| formula | space group | system | theory | remark | result | experiment |
|---|---|---|---|---|---|---|
| orthorhombic ordered CaZn3Si0.5Ge0.5 | Amm2 | - | r²SCAN-L | - | electronic density of states near the Fermi level (within about 0.2 eV) 0.265 states/eV per atom | - |
| rhombohedral Nb | R-3m | - | r²SCAN+rVV10 | - | electronic density of states near the Fermi level (within about 0.2 eV) 1.284 states/eV per atom; mean carrier speed at the Fermi energy 4.488 10⁵ m/s | - |
| cubic nickel germanide NiGe | F-43m | - | SCAN | - | electronic density of states near the Fermi level (within about 0.2 eV) 0.506 states/eV per atom; mean carrier speed at the Fermi energy 8.150 10⁵ m/s | - |
| cubic intermetallic MnCo2Pb | Fm-3m | constrained to the MnCo2Sn lattice | rSCAN | - | electronic density of states near the Fermi level (within about 0.2 eV) 0.411 states/eV per atom; mean carrier speed at the Fermi energy 5.326 10⁵ m/s; degree of spin polarisation around EF 16.99 %; largest local magnetic moment (spin contribution) 3.460 Bohr magnetons | - |
| cubic intermetallic DyAgCu4 | F-43m | under biaxial strain of -1% in the (111) plane | hybrid DFT (HSE06) | doubtful: the cells may be in different spin or electronic states, so their differences needn't come from the stated change | electronic density of states near the Fermi level (within about 0.2 eV) 0.647 states/eV per atom; degree of spin polarisation around EF -37.41 %; largest local magnetic moment (spin contribution) 4.742 Bohr magnetons | - |
| tetragonal intermetallic TaCr8 | I4/mmm | +2.25% shear deformation between [100] and [001] | v2-sregTM | - | electronic density of states near the Fermi level (within about 0.2 eV) 0.594 states/eV per atom | - |
| In3GaN2Sb2 | Pm | - | DFT-PBEsol | - | electronic density of states near the Fermi level (within about 0.2 eV) 0.223 states/eV per atom | - |
| cubic intermetallic Ti3Sn | Pm-3m | - | DFT-PBEsol | - | electronic density of states near the Fermi level (within about 0.2 eV) 1.465 states/eV per atom; VRH shear modulus G 36.44 GPa; Hill-averaged Young's modulus 99.53 GPa; c11 132.0 GPa; c12 118.9 GPa; c44 92.49 GPa | - |
| rhombohedral intermetallic Ta7V | R-3m | - | DFT (LDA) | - | electronic density of states near the Fermi level (within about 0.2 eV) 1.435 states/eV per atom | - |
| Ca8Co | Fm-3m | +1.5% uniaxial strain along [110] | vdW-DF-C09 | doubtful | electronic density of states near the Fermi level (within about 0.2 eV) 0.684 states/eV per atom | - |
| orthorhombic intermetallic Hf4Ir | Ibam | - | DFT-PBEsol | - | electronic density of states near the Fermi level (within about 0.2 eV) 1.165 states/eV per atom | - |
| orthorhombic intermetallic TiMnIr | Imma | - | DFT (r2SCAN) | - | electronic density of states near the Fermi level (within about 0.2 eV) 0.997 states/eV per atom; largest local magnetic moment (spin contribution) 2.845 Bohr magnetons | - |
| hexagonal intermetallic ScPdNiGa | P63mc | - | DFT-PBEsol | - | electronic density of states near the Fermi level (within about 0.2 eV) 0.674 states/eV per atom | - |
| orthorhombic tungsten molybdenum oxide WMoO5 | Amm2 | at 2 GPa | TM | - | electronic density of states near the Fermi level (within about 0.2 eV) 0.318 states/eV per atom | - |
| cubic titanium telluride Ti3Te | Pm-3n | [001] axis strained by +2%, remaining dimensions unchanged | DFT-PBEsol | - | electronic density of states near the Fermi level (within about 0.2 eV) 1.502 states/eV per atom; elastic strain energy 4.773 meV/atom; σ_uniaxial (tensile > 0) 4.135 GPa | - |
| tetragonal intermetallic Ti3Cu4 | I4/mmm | ε_[001] = -2.4%, uniaxial | SOGGA | - | electronic density of states near the Fermi level (within about 0.2 eV) 0.552 states/eV per atom; degree of spin polarisation around EF 3.94 %; largest local magnetic moment (spin contribution) 0.230 Bohr magnetons | unstrained Ti3Cu4 (I4/mmm): ordered moment 0.17 μB (single crystal, for Ti, 5 K, single-crystal neutron diffraction) |
| tetragonal ordered In0.75Ga0.25Sb | P4/mmm | - | DFT-PBEsol | doubtful | electronic density of states near the Fermi level (within about 0.2 eV) 0.602 states/eV per atom | - |
| hexagonal intermetallic TiCo7 | P-6m2 | - | DFT (LDA) | - | electronic density of states near the Fermi level (within about 0.2 eV) 1.436 states/eV per atom; degree of spin polarisation around EF -20.79 %; largest local magnetic moment (spin contribution) 1.290 Bohr magnetons | - |
| Hf3RuRh2 | P4/mmm | - | DFT (r2SCAN) | - | electronic density of states near the Fermi level (within about 0.2 eV) 0.702 states/eV per atom | - |
| cubic intermetallic Pt7Cu | Fm-3m | at 2.5 GPa | HSE12 | - | electronic density of states near the Fermi level (within about 0.2 eV) 0.594 states/eV per atom | - |
| orthorhombic Mg3YLu2Pd2Au | Amm2 | - | vdW-DF-C09 | - | electronic density of states near the Fermi level (within about 0.2 eV) 0.769 states/eV per atom | - |
| inverse Heusler Fe2CoGe | - | - | r²SCAN+SOC | - | electronic density of states near the Fermi level (within about 0.2 eV) 0.592 states/eV per atom; largest local magnetic moment (spin contribution) 2.790 Bohr magnetons; highest atom-resolved orbital moment mL in absolute value 0.040 Bohr magnetons | - |
| orthorhombic intermetallic MoRu2Al6 | Fmmm | under biaxial strain of -0.5% in the (001) plane | DFT (r2SCAN) | - | electronic density of states near the Fermi level (within about 0.2 eV) 0.650 states/eV per atom; elastic strain energy 0.710 meV/atom; average in-plane normal stress (+ tensile, − compressive) -1.566 GPa | - |
| orthorhombic scandium sulfide Sc4S3 | Cmmm | under biaxial strain of -4.5% in the (001) plane | rMS-RPBEl | - | electronic density of states near the Fermi level (within about 0.2 eV) 0.445 states/eV per atom | - |
| Ta3Hf3GeSi2 | P-62m | - | LAK | - | electronic density of states near the Fermi level (within about 0.2 eV) 0.432 states/eV per atom | - |
| monoclinic intermetallic ScAg5 | C2/m | under biaxial strain of +2% in the (010) plane | SG4 | - | electronic density of states near the Fermi level (within about 0.2 eV) 0.485 states/eV per atom | - |
| PrAgAl3 | I4mm | +1.5% biaxial strain in the (100) plane, other dimensions held | PBEsol+U | - | electronic density of states near the Fermi level (within about 0.2 eV) 0.251 states/eV per atom; degree of spin polarisation around EF -4.77 %; largest local magnetic moment (spin contribution) 1.930 Bohr magnetons | - |
| TiRuCoCu | Pmmm | - | PBEsol+SOC | - | electronic density of states near the Fermi level (within about 0.2 eV) 0.855 states/eV per atom; largest local magnetic moment (spin contribution) 1.054 Bohr magnetons; highest atom-resolved orbital moment mL in absolute value 0.077 Bohr magnetons | - |
| monoclinic ScAsS2 | C2/c | - | DFT (LDA) | - | electronic density of states near the Fermi level (within about 0.2 eV) 0.214 states/eV per atom | - |
| tetragonal intermetallic Ni4Cu3Zn | I4/mmm | - | MGGAC | doubtful: the average over energy may be far from the value at the Fermi level itself, and can even change the other way | electronic density of states near the Fermi level (within about 0.2 eV) 1.092 states/eV per atom | - |
| monoclinic intermetallic MoIrAu | P21/m | - | vdW-DF-C09 | - | electronic density of states near the Fermi level (within about 0.2 eV) 0.649 states/eV per atom | - |
| tetragonal intermetallic Sc3CoAu2 | P4/mmm | - | PBEsol+SOC | - | electronic density of states near the Fermi level (within about 0.2 eV) 0.704 states/eV per atom; largest local magnetic moment (spin contribution) 0.678 Bohr magnetons; highest atom-resolved orbital moment mL in absolute value 0.044 Bohr magnetons | - |